{"formula": "Ga3PAs2", "sg": "Imm2", "xc": "r²SCAN", "cell volume per atom [Å³/atom]": 22}
{"formula": "SrHfN2 (strontium hafnium nitride)", "sg": "P4/nmm, #129", "case": "at p = 20 GPa", "xc": "PET-MAD-S 1.6 (machine-learned potential)", "cell volume per atom [Å³/atom]": 15}
{"formula": "HfTaN (hafnium tantalum nitride)", "sg": "Pm, #6", "case": "Pm ordering, 50% unlike pairs", "xc": "r²SCAN", "cell volume per atom [Å³/atom]": 14}
{"formula": "zinc-blende ZnS", "xc": "PET-OMAD-S (machine-learned potential)", "cell volume per atom [Å³/atom]": 19, "measured": "volume 19.09 Å³/atom (diffraction)"}
{"formula": "YTaIBr7", "sg": "P1, #1", "xc": "optB88-vdW", "cell volume per atom [Å³/atom]": 33}
{"formula": "SnSi7 (tin silicide)", "sg": "R3, #146", "case": "at p = 1.5 GPa", "xc": "GFN1-xTB (tight binding)", "cell volume per atom [Å³/atom]": 20}
{"formula": "intermetallic HfSn", "sg": "P213, #198", "xc": "WC", "cell volume per atom [Å³/atom]": 22, "measured": "volume 21.88 Å³/atom (diffraction)"}
{"formula": "Ge3Hf3N8", "sg": "P-6, #174", "xc": "GGA-PBEsol", "cell volume per atom [Å³/atom]": 15}
{"formula": "intermetallic LiLa3In4", "sg": "I4mm, #107", "xc": "GGA-PBE", "cell volume per atom [Å³/atom]": 30}
{"formula": "spinel MnFe2O4", "sg": "Fd-3m", "xc": "MACE-MPA-0 (machine-learned potential)", "cell volume per atom [Å³/atom]": 12, "measured": "volume 10.96 Å³/atom (diffraction)"}
{"formula": "intermetallic Hf3W3Ga2", "sg": "R32, #155", "case": "under biaxial strain of +1.5% in the (0001) plane", "xc": "PET-OMat-S (machine-learned potential)", "cell volume per atom [Å³/atom]": 18}
{"formula": "Pb2ZrRuO6 (lead zirconium ruthenium oxide)", "sg": "R3m, #160", "xc": "GGA-PBE", "cell volume per atom [Å³/atom]": 14}
{"formula": "YNbO4 (yttrium niobate)", "sg": "I-4m2, #119", "case": "under biaxial strain of -1.2% in the (100) plane", "xc": "MACE-MPA-0 (machine-learned potential)", "cell volume per atom [Å³/atom]": 15, "measured": "unstrained YNbO4 (C2/c): volume 12.36 Å³/atom (diffraction)"}
{"formula": "HfMo2N3", "sg": "P-3m1", "xc": "GGA-PBEsol", "cell volume per atom [Å³/atom]": 10}
{"formula": "Sr2CaGa3Si3H3", "sg": "R3", "xc": "PET-OMat-S+D3(BJ) (machine-learned potential)", "cell volume per atom [Å³/atom]": 18}
{"formula": "PbZrO3 (lead zirconate)", "sg": "Pnma, #62", "xc": "GGA-PBE", "cell volume per atom [Å³/atom]": 14, "measured": "PbZrO3 (Pbam): volume 14.27 Å³/atom (100 K, diffraction)"}
{"formula": "TiSnS2Se2", "sg": "Cm, #8", "case": "-3.6% strain applied along the [100] axis", "xc": "PET-OMat-S (machine-learned potential)", "cell volume per atom [Å³/atom]": 24}
{"formula": "CuGe2N3", "sg": "Cmc21, #36", "case": "under biaxial strain of -0.8% in the (001) plane", "xc": "PET-MAD-S 1.6 (machine-learned potential)", "cell volume per atom [Å³/atom]": 11}
{"formula": "PbCl2-type barium bromide", "case": "at p = 2 GPa", "xc": "GGA-PBEsol", "cell volume per atom [Å³/atom]": 31, "measured": "BaBr2 (Pnma) at ambient pressure: volume 33.90 Å³/atom (diffraction)"}
{"formula": "CuAl2 (copper dialuminide)", "sg": "P-3m1, #164", "xc": "GGA-PBEsol", "cell volume per atom [Å³/atom]": 14, "measured": "CuAl2 (I4/mcm): volume 14.96 Å³/atom (diffraction)"}
{"formula": "BaSi", "sg": "Cmcm", "case": "-3% biaxial strain in the (001) plane", "xc": "GGA-PBE", "cell volume per atom [Å³/atom]": 30, "measured": "unstrained BaSi (Cmcm): volume 30.97 Å³/atom (diffraction)"}
{"formula": "CoNi4Si10 (cobalt nickel silicide)", "sg": "C2/m, #12", "case": "under biaxial strain of -1% in the (001) plane", "xc": "GGA-PBEsol", "cell volume per atom [Å³/atom]": 13}
{"formula": "WMoO6 (tungsten molybdenum oxide)", "sg": "I4/mmm, #139", "case": "under biaxial strain of +0.75% in the (100) plane", "xc": "SevenNet-l3i5 (machine-learned potential)", "cell volume per atom [Å³/atom]": 14}
{"formula": "Pb2HfSnO6 (lead hafnium tin oxide)", "sg": "I4mm, #107", "case": "at p = 4 GPa", "xc": "GGA-PBEsol", "cell volume per atom [Å³/atom]": 14}
{"formula": "Sc (scandium)", "sg": "R-3m, #166", "xc": "MACE-MPA-0 (machine-learned potential)", "cell volume per atom [Å³/atom]": 24, "measured": "Sc (P63/mmc): volume 24.97 Å³/atom (diffraction)"}
{"formula": "rock-salt lanthanum monosulfide", "xc": "GGA-PBE", "cell volume per atom [Å³/atom]": 25, "measured": "volume 25.08 Å³/atom (diffraction)"}
{"formula": "MgZn4O5", "sg": "R-3m", "xc": "GGA-PBEsol", "cell volume per atom [Å³/atom]": 10}
{"formula": "Ti2Al3C4 (titanium aluminum carbide)", "sg": "P63/mmc, #194", "xc": "GGA-PBEsol", "cell volume per atom [Å³/atom]": 11}
{"formula": "ZrTiO4 (zirconium titanate)", "sg": "P2/c, #13", "xc": "GGA-PBEsol", "cell volume per atom [Å³/atom]": 13}
{"formula": "SiSn", "sg": "Pm-3m, #221", "xc": "GGA-PBE", "cell volume per atom [Å³/atom]": 21}
{"formula": "Ni3ISn2N", "sg": "R3m", "xc": "SevenNet-l3i5 (machine-learned potential)", "remark": "doubtful: it relaxed to a cell whose proportions differ from the given one's by over 8%", "cell volume per atom [Å³/atom]": 18}
{"formula": "CaTiO3 (calcium titanate)", "sg": "Pm-3m, #221", "xc": "PET-OMat-S+D3(BJ) (machine-learned potential)", "cell volume per atom [Å³/atom]": 12, "measured": "CaTiO3 (Pnma): volume 11.18 Å³/atom (diffraction)"}